crystal & space group & case & method & remark & result & expt. \\
\hline
Si₄C₃Ge & Pmm2, No. 25 & at 12 GPa & DFT-LDA & - & volume 11 Å³/atom & - \\
platinum telluride Pt₃Te₂ & R32, No. 155 & - & DFT (PBEsol) & - & density of states within about 0.2 eV of the Fermi level 0.308 states/eV per atom; shear modulus (Hill average) 37.71 GPa; Young's modulus (Hill average) 102.7 GPa; elastic constant C11 187.5 GPa; elastic constant C12 116.5 GPa; elastic constant C13 78.66 GPa & - \\
Mo3Cr5 & P4/mmm & - & DFT (PBEsol) & - & elastic constant C44 90.14 GPa; Poisson's ratio (Hill average) 0.321; longitudinal speed of sound in a polycrystal 6.915 km/s; transverse speed of sound in a polycrystal 3.553 km/s; elastic Debye temperature 506.6 K & - \\
magnesium cadmium oxide Mg₃CdO₄ & Pmmm, No. 47 & - & r2SCAN meta-GGA & - & calculated smallest direct gap 3.429 eV & - \\
A15 V3Ge & Pm-3n & - & rev-vdW-DF2 & - & volume 13 Å³/atom & volume 13.55 Å³/atom (diffraction) \\
K2Li4BiSb & Pmm2 & -1.5% uniaxial strain along [001] & r2SCAN meta-GGA & - & lowest optical phonon at the zone centre (negative if imaginary) 63.96 cm⁻¹ & - \\
gallium indium arsenide GaInAs₂ & R3̄m, No. 166 & - & PET-MAD-S 1.6 (machine-learned potential) & - & lowest optical phonon at the zone centre (negative if imaginary) 48.54 cm⁻¹ & - \\
BiMgSbF₈ & Cm, No. 8 & - & r2SCAN+D3(BJ) & doubtful: the cell and its end members may not have kept one structure & energy of mixing from MgSb2F8 and MgBi2F8 in the C2/m structure 10.34 meV/atom & - \\
In2Al5As6Sb & R3m & -1.5% biaxial strain in the (0001) plane & MACE-MPA-0+D3(BJ) (machine-learned potential) & - & energy relative to the unstrained cell 4.701 meV/atom; mean in-plane stress, positive in tension -2.048 GPa & - \\
Mg₂SSe & R3̄m, No. 166 & +1% biaxial strain in the (0001) plane & PET-OMAD-S+D3(BJ) (machine-learned potential) & without LO-TO splitting & highest zone-center phonon 344 cm-1 & - \\
strontium zinc copper oxide Sr₄ZnCuO₆ & C2/m, No. 12 & - & HSE06 hybrid DFT & - & magnetic moment 0.1 μB/atom & - \\
intermetallic RuCu₂Ag & P3m1, No. 156 & - & DFT-LDA & - & density of states within about 0.2 eV of the Fermi level 0.828 states/eV per atom; mean Fermi velocity 4.191 10⁵ m/s & - \\